First-principles data

Ba5In4Te4S7 (Imm2); vdW-DF3-opt2; lattice parameter a 4.384 Å; b-axis length 38.954 Å; lattice constant c 7.334 Å [observed: a = 4.376, b = 39.11, c = 7.345 Å (293 K, diffraction, on the paper's own axes)]
chalcopyrite AgAlSe2 (I-42d); revPBE+D3; ΔHf -0.50 eV atom⁻¹